First-principles data

hexagonal Nb5Si3 (pentaniobium trisilicide) (P63/mcm), Va_Si (q = 0) defect, niobium-rich, 32 atoms/cell; PET-OMAD-S (machine-learned potential); defect formation enthalpy ΔHf: 2.22 eV
hexagonal VNbSe4 (P-6m2), Va_Nb (q = 0) defect, 24-atom cell, chemical potentials of the pure elements; GGA-PBE (remark: doubtful: it includes the strain energy of another functional's geometry); defect formation enthalpy ΔHf: 3.99 eV
InAlP2 (P3m1), (11-20) surface, 6.0 Å film; GGA-PBE (remark: doubtful: it includes the strain energy of another functional's geometry); surface energy γ: 0.65 J m⁻²
orthorhombic NbW2Si6 (Fmmm), (001) slab, thickness t = 13.7 Å; GGA-PBEsol; average nearest-neighbor distance: 2.575 Å; vertical distance between the film's topmost and bottommost nuclei: 11.52 Å; separation of the closest pair of atoms: 2.506 Å
rhombohedral In2S3 (diindium trisulfide) (R-3c), (0001) slab, thickness t = 11.7 Å; rSCAN; ionization potential: 7.18 eV
tetragonal In2PAs (I-42d), (110) slab, thickness t = 8.5 Å; HSE06@PBE; electron affinity: 3.74 eV
InMnO3 (P63/mmc); GGA-PBEsol (remark: not the ground state); mean density of states in a window of roughly ±0.4 eV centred on EF: 0.171 states/eV per atom; electron spin polarization in an energy window around EF: -4.66 %; maximum atom-resolved spin moment: 2.945 Bohr magnetons; vs expt.: InMnO3 (P63cm): ordered moment = 3.25 μB (for Mn, at 1.5 K, by neutron diffraction, on a powder)
Ti2AlN MAX phase, Ge_Al defect, 1 of 8 replaced; r²SCAN; length of lattice vector a: 2.979 Å; cell length c: 13.56 Å; average nearest-neighbor distance at the 12-coordinate dopant site: 2.882 Å; lattice volume change on a per-atom basis: -0.532 %